Task: estimate the HSE06+D3(BJ) result for BiAsSe3 (R3m) (pressure: 3 GPa).
Answer: computed lowest direct bandgap 0.388 eV

Q: What does r²SCANh give for PbSnSSe (R3m)?
A: The computed lowest direct bandgap is 0.413 eV.

Q: What does HSE06 give for ordered Mg0.25Zn0.75S (P-4m2)?
A: The computed lowest direct bandgap is 3.602 eV.
When Mg0.25Zn0.75S (alloy, P63mc) is measured, the band gap is 3.95 eV (film, 300 K, optical transmission).

Task: estimate the r²SCAN0 result for K3H2Br (P-3m1).
Answer: computed lowest direct bandgap 5.797 eV

Q: What does rev-vdW-DF2 give for Zn2Hg2BeSe5 (I-4m2)?
A: The computed lowest direct bandgap is 0.321 eV.

Task: estimate the DSH result for Zn3CaSeTe3 (R3m).
Answer: computed lowest direct bandgap 2.801 eV

Q: What does DD-PBE0+SOC give for Zn3Be2Se3Te2 (R3m)?
A: The computed lowest direct bandgap is 1.445 eV.

Task: estimate the r²SCAN result for ordered AlP0.8As0.2 (Imm2).
Answer: computed lowest direct bandgap 1.760 eV

Task: estimate the HISS result for CuLiNaPS4 (I-4) (under biaxial strain of -1.6% in the (001) plane).
Answer: computed lowest direct bandgap 4.053 eV

Q: What does r²SCAN give for TiCs2Br5I (I4mm)?
A: The computed lowest direct bandgap is 1.456 eV.

Task: estimate the rVV10 result for ordered Ga0.8Al0.2Sb (Imm2) (remark: doubtful: the gap is so narrow that the bands may be crossed or inverted).
Answer: computed lowest direct bandgap 0.096 eV
In experiments on Ga0.8Al0.2Sb (alloy, F-43m), the band gap is 0.94 eV (300 K, cast ingot, p-type 8.6e17 to 2.8e18 cm-3, optical).

Task: estimate the TASK result for Cd2MgS3 (I-4m2) (uniaxial [001] strain of +0.5%).
Answer: computed lowest direct bandgap 3.298 eV